When LaCuGe [P-6m2] (+1.5% biaxial strain in the (0001) plane) is calculated with DFT-r2SCAN, the unit-cell edge length a is 4.303 Å, the lattice constant c is 4.213 Å, the crystal density is 6.763 g cm⁻³, the mean NN distance is 2.742 Å, the min. La–1NN distance is 3.257 Å and the distance from La to its farthest first-shell neighbor is 3.257 Å.

When intermetallic MgIrLi₂ [I4/mmm, #139] is calculated with DFT-r2SCAN, the unit-cell edge length a is 3.827 Å, the lattice constant c is 7.929 Å, the crystal density is 6.590 g cm⁻³ and the mean NN distance is 2.706 Å.

We ran DFT-r2SCAN on intermetallic CrNi₂Al₃ [P4/mmm, #123] (-1% biaxial strain in the (001) plane) (remark: not the ground state) and found that its unit-cell edge length a is 2.859 Å, its lattice constant c is 9.113 Å, its crystal density is 5.580 g cm⁻³, its mean NN distance is 2.506 Å, its min. Cr–1NN distance is 2.626 Å and its distance from Cr to its farthest first-shell neighbor is 3.120 Å.

We ran r2SCAN+D3(BJ) on TiZrHf₄S₂Se₁₀ [P1, #1] (+2% biaxial strain in the (001) plane) and found that its unit-cell edge length a is 7.291 Å, its b-axis lattice constant is 7.562 Å, its lattice constant c is 9.586 Å, its crystal density is 6.306 g cm⁻³, its mean NN distance is 2.591 Å and its min. Zr–1NN distance is 2.663 Å.

We ran DFT-HSE06 on Cs4Ag2PAs [Amm2] (+1.6% biaxial strain in the (100) plane) and found that its unit-cell edge length a is 6.404 Å, its b-axis lattice constant is 11.29 Å, its lattice constant c is 8.267 Å, its crystal density is 4.743 g cm⁻³, its mean NN distance is 3.137 Å and its min. Cs–1NN distance is 3.786 Å.

We ran DFT-r2SCAN on manganese aluminum boride (MnAlB) [C2/m, #12] (+2.4% biaxial strain in the (001) plane) and found that its unit-cell edge length a is 7.712 Å, its b-axis lattice constant is 2.998 Å, its lattice constant c is 5.494 Å, its crystal density is 4.851 g cm⁻³, its mean NN distance is 1.987 Å and its min. Al–1NN distance is 2.176 Å.

When copper bismuth oxide (CuBiO₂) [P2₁/m, #11] is calculated with rev-vdW-DF2, the unit-cell edge length a is 6.109 Å, the b-axis lattice constant is 3.612 Å, the lattice constant c is 6.632 Å, the crystal density is 7.740 g cm⁻³, the mean NN distance is 1.926 Å and the angle between the a and c axes of the conventional cell is 116.8 deg.

When B19 VPt [Pmma] (at 2.5 GPa) is calculated with DFT-r2SCAN, the unit-cell edge length a is 4.368 Å, the b-axis lattice constant is 2.676 Å, the lattice constant c is 4.764 Å, the crystal density is 14.67 g cm⁻³, the mean NN distance is 2.658 Å and the min. V–1NN distance is 2.658 Å. Experimentally, VPt (Pmma) has a = 4.413, b = 2.693, c = 4.767 Å (X-ray powder diffraction, on the paper's own axes).

When C5FeO5 [C2/c] (at 4.5 GPa) is calculated with r2SCAN+D3(BJ), the unit-cell edge length a is 10.83 Å, the b-axis lattice constant is 6.236 Å, the lattice constant c is 8.487 Å, the crystal density is 2.402 g cm⁻³, the mean NN distance is 1.197 Å and the min. C–1NN distance is 1.138 Å. In experiments on C5FeO5 (C2/c), a = 11.71, b = 6.8, c = 9.28 Å (X-ray diffraction, on the paper's own axes).

We ran DFT-r2SCAN on Hf₂Mg₂SbAs [Cmcm, #63] (-0.5% biaxial strain in the (001) plane) and found that its unit-cell edge length a is 5.961 Å, its b-axis lattice constant is 14.35 Å, its lattice constant c is 5.999 Å, its crystal density is 7.794 g cm⁻³, its mean NN distance is 2.807 Å and its min. Mg–1NN distance is 2.761 Å.

When chromium boride (Cr₂B₃) [Cmcm, #63] is calculated with DFT-r2SCAN, the unit-cell edge length a is 2.913 Å, the b-axis lattice constant is 18.11 Å, the lattice constant c is 2.936 Å, the crystal density is 5.850 g cm⁻³, the mean NN distance is 1.906 Å and the min. B–1NN distance is 1.700 Å. In experiments on it, a = 3.026, b = 18.115, c = 2.954 Å (diffraction, on the paper's own axes) and the density is 5.6 g/cm³ (theoretical density).

We ran DFT-PBEsol on intermetallic Pt₄Ni₃Sn [I4/mmm, #139] (no spin) and found that its unit-cell edge length a is 3.886 Å, its lattice constant c is 14.66 Å, its crystal density is 16.12 g cm⁻³ and its mean NN distance is 2.629 Å.

We ran DFT-PBEsol on calcium selenide (CaSe₂) [C2/c, #15] and found that its unit-cell edge length a is 9.288 Å, its b-axis lattice constant is 4.497 Å, its lattice constant c is 8.284 Å, its crystal density is 4.402 g cm⁻³, its mean NN distance is 2.634 Å and its angle between the a and c axes of the conventional cell is 120.3 deg.

We ran DFT-r2SCAN on Hg5Se4Te [R3m] (-3% biaxial strain in the (0001) plane) and found that its unit-cell edge length a is 4.302 Å, its lattice constant c is 55.81 Å, its crystal density is 8.053 g cm⁻³, its mean NN distance is 2.665 Å, its min. Te–1NN distance is 2.785 Å and its distance from Te to its farthest first-shell neighbor is 2.812 Å.

We ran r2SCAN+D3(BJ) on CuO2F [C2221] (-2% biaxial strain in the (001) plane) and found that its unit-cell edge length a is 5.579 Å, its b-axis lattice constant is 6.158 Å, its lattice constant c is 4.670 Å, its crystal density is 4.743 g cm⁻³, its mean NN distance is 1.596 Å and its min. F–1NN distance is 1.895 Å.

When V4TiC5 [R-3m] (-2% biaxial strain in the (0001) plane) is calculated with DFT-r2SCAN, the unit-cell edge length a is 2.896 Å, the lattice constant c is 36.60 Å, the crystal density is 5.841 g cm⁻³, the mean NN distance is 2.060 Å, the min. C–1NN distance is 2.043 Å and the distance from C to its farthest first-shell neighbor is 2.113 Å.

We ran DFT-PBEsol on intermetallic TiWAl₁₀ [P312, #149] (+0.5% biaxial strain in the (0001) plane) and found that its unit-cell edge length a is 4.927 Å, its lattice constant c is 8.934 Å, its crystal density is 4.435 g cm⁻³, its mean NN distance is 2.757 Å, its min. Ti–1NN distance is 2.789 Å and its distance from Ti to its farthest first-shell neighbor is 2.844 Å.

We ran DFT-HSE06 on Zr₂HfSiC₄ [P3m1, #156] (at 10 GPa) and found that its unit-cell edge length a is 3.383 Å, its lattice constant c is 11.22 Å, its crystal density is 6.523 g cm⁻³, its mean NN distance is 2.033 Å, its min. Hf–1NN distance is 2.092 Å and its distance from Hf to its farthest first-shell neighbor is 2.162 Å.

We ran DFT-HSE06 on wurtzite ZnTe [P63mc] and found that its unit-cell edge length a is 4.334 Å, its lattice constant c is 7.129 Å, its crystal density is 5.527 g cm⁻³, its mean NN distance is 2.659 Å, its min. Te–1NN distance is 2.659 Å and its distance from Te to its farthest first-shell neighbor is 2.665 Å. In the lab, it shows a = 4.31, c = 7.09 Å (hexagonal high-temperature form, high-temperature form, above 430 C). In the lab, ZnTe (F-43m) shows a density of 5.6 g/cm³.

We ran DFT-r2SCAN on intermetallic V₃Ta₅ [P4/mmm, #123] (+2% biaxial strain in the (001) plane) and found that its unit-cell edge length a is 3.250 Å, its lattice constant c is 12.59 Å, its crystal density is 13.21 g cm⁻³, its mean NN distance is 2.753 Å, its min. V–1NN distance is 2.747 Å and its distance from V to its farthest first-shell neighbor is 2.765 Å.

We ran DFT-r2SCAN on Ti5Pd2NiSi8 [Pm] (+2% biaxial strain in the (001) plane) and found that its unit-cell edge length a is 6.471 Å, its b-axis lattice constant is 3.768 Å, its lattice constant c is 9.650 Å, its crystal density is 5.199 g cm⁻³, its mean NN distance is 2.466 Å and its min. Ni–1NN distance is 2.417 Å.

We ran DFT-r2SCAN on strontium iron bismuth oxide (SrFeBi₂O₆) [R3, #146] (+3% uniaxial strain along [0001]) and found that its unit-cell edge length a is 5.729 Å, its lattice constant c is 15.67 Å, its crystal density is 7.354 g cm⁻³, its mean NN distance is 2.147 Å, its min. Bi–1NN distance is 2.205 Å and its distance from Bi to its farthest first-shell neighbor is 2.394 Å.

When CO₂-I (at 4 GPa) is calculated with HSE06+D3, the unit-cell edge length a is 5.229 Å, the crystal density is 2.045 g cm⁻³, the mean NN distance is 1.159 Å, the min. O–1NN distance is 1.159 Å, the distance from O to its farthest first-shell neighbor is 1.159 Å and the relative volume change is -21.29 %. In experiments on CO2 (pyrite type, Pa-3) at ambient pressure, a = 5.63 Å (solid). In experiments on CO2 (solid, Pa-3) at ambient pressure, the density is 1.6 g/cm³.

We ran DFT-r2SCAN on intermetallic IrRh₃Al₁₂ [Imm2, #44] and found that its unit-cell edge length a is 4.257 Å, its b-axis lattice constant is 15.48 Å, its lattice constant c is 7.373 Å, its crystal density is 5.637 g cm⁻³, its mean NN distance is 2.501 Å and its min. Rh–1NN distance is 2.444 Å.